compound  symmetry  case  theory  remark  result  observed
SrAl2Ge2O8  P-3  -  r2SCAN  -  me* 0.44 m₀  -
B20 NiSi  P213  Rh_Si, substitution level 1/16  r2SCAN  -  ΔE_sub -2.0 eV  -
Fe5Pt4Pd  P4/mmm  (110) surface, 7.6 Å film  r2SCAN  -  mean nearest-neighbour distance 2.625 Å; distance between the top and bottom atomic planes of the slab 5.979 Å; minimum interatomic distance 2.564 Å  -
Cd3SSe2  P3m1  neutral Se vacancy (site 1 of 4), 36-atom cell  LDA  -  theoretical maximum bandgap in the neighbourhood of the Fermi energy 0.768 eV; theoretical HOMO-LUMO gap 0.768 eV  -
Cd5ZnS6  Pm  neutral V_Cd (site 4 of 5), 24-atom simulation cell  HSE06  -  theoretical maximum bandgap in the neighbourhood of the Fermi energy 1.760 eV; theoretical HOMO-LUMO gap 0.000 eV; total magnetization of the cell 2 Bohr magnetons; highest spin magnetic moment among all atomic sites 0.316 Bohr magnetons  -
In2AlSb3  P1  Ge_Al, substitution level 1/6  MS-PBEl  doubtful: it includes the strain energy of another functional's geometry  ΔE_sub 0.2 eV  -
Fe7Si  I4/mmm  (1 0 0) slab, 9.8 Å thin film  r2SCAN  -  density of states within about 0.2 eV of the Fermi energy 0.636 states/eV per atom; spin polarization near the Fermi level -40.88 %; highest spin magnetic moment among all atomic sites 2.804 Bohr magnetons  -
ThCuAsO  P4/nmm  (1 0 0) slab, 3.9 Å thin film  HSE06  -  electron affinity 3.5 eV  -
Cd4S3Se  Pmn21  (0 1 0) slab, 14.4 Å thin film  PBEsol  -  electron affinity 4.6 eV  -
Heusler NbRu2Al  -  Ga_Ru, substitution level 1/16  rVV10  doubtful: it includes the strain energy of another functional's geometry  ΔE_sub 1.9 eV  -
Zr3Nb3Pt2  R32  -  SCAN  -  theoretical bandgap 0.0 eV  -
Ti2HgBr4  C2/m  (0 1 0) slab, 6.9 Å thin film  MS0  -  theoretical bandgap 0.6 eV  -
Nb3MoRu2  P4/mmm  (1 1 0) slab, 4.5 Å thin film  HLE17  doubtful  density of states within about 0.2 eV of the Fermi energy 0.949 states/eV per atom  -
Cu2Al3  P-3m1  Sn_Al (6-fold site), substitution level 1/18  LDA  -  density of states within about 0.4 eV of the Fermi energy 0.280 states/eV per atom  -
TiCoSi  P31m  W_Si (next to 6 Co and 3 Ti), substitution level 1/9  r²SCAN+rVV10+SOC  -  ΔE_sub 3.4 eV  -
Zr2Ga  P63/mmc  -  r2SCAN  -  formation energy per atom -0.5 eV/atom  Zr2Ga (I4/mcm): formation enthalpy = -160 kJ/mol, or -0.553 eV per atom (give or take 0.022, by direct synthesis calorimetry)
MgCdHg2Se4  I-42m  -  r²SCAN+D3(BJ)+SOC  doubtful: it includes the strain energy of another functional's geometry  formation energy per atom -0.7 eV/atom  -
La2Pd2In  P4/mbm  Ag substituting for Pd, 1 in 12  PET-MAD-S 1.6 (machine-learned potential)  -  ΔE_sub 1.1 eV  -
AsP  -  Ge substituting for As in a sheet, 12.5% Ge  SOGGA  -  electron affinity 4.9 eV  -
TiNbSi  P31m  W_Ti, substitution level 1/9  r2SCAN  -  ΔE_sub 1.3 eV  -
Sr4HgPb2  R-3m  -  PET-MAD-S 1.6 (machine-learned potential)  without LO-TO splitting  ω_max(Γ) 112 cm^-1  -
La8As3PS4  R-3m  neutral As_S (site 2 of 2), pure-element reservoirs, 32-atom supercell  r2SCAN  -  formation enthalpy 1.2 eV  -
Zr2GaB  R-3m  -  HSE06  -  theoretical bandgap 0.0 eV  -
L21 MnCo2Ge  -  Cu_Ge, substitution level 1/8  r²SCAN+rVV10  -  density of states within about 0.4 eV of the Fermi energy 0.470 states/eV per atom; spin polarization near the Fermi level 23.16 %; total magnetization of the cell 41.52 Bohr magnetons; highest spin magnetic moment among all atomic sites 3.225 Bohr magnetons  -
ScInCr2O8  P-3m1  -  PBEsol  doubtful: two programs disagree under PBEsol  formation energy per atom -2.1 eV/atom  -
HoVO4  I41/a  -  r2SCAN  -  highest spin magnetic moment among all atomic sites 3.937 Bohr magnetons  -
MgI2  R-3m  2D slab, 2L  r²SCAN+rVV10  -  E_vac − E_VBM 6.7 eV  -
HfZr2Ru3Co3Al3  Imm2  -  PET-OMat-S (machine-learned potential)  -  formation energy per atom -0.6 eV/atom  -
TiOsRuSi  F-43m  -  WC  -  theoretical bandgap 0.0 eV  -
Ir4Ni  I4/m  -  PBEsol  -  volume per atom 13 A^3/atom  -
Cs2Pb2I3Br3  Pmc21  -  r2SCAN  -  me* 0.67 m₀  -
CuMnBiSe3  P21/m  (0 1 0) slab, 3.9 Å thin film  PBEsol  not the ground state  E_vac − E_VBM 4.8 eV  -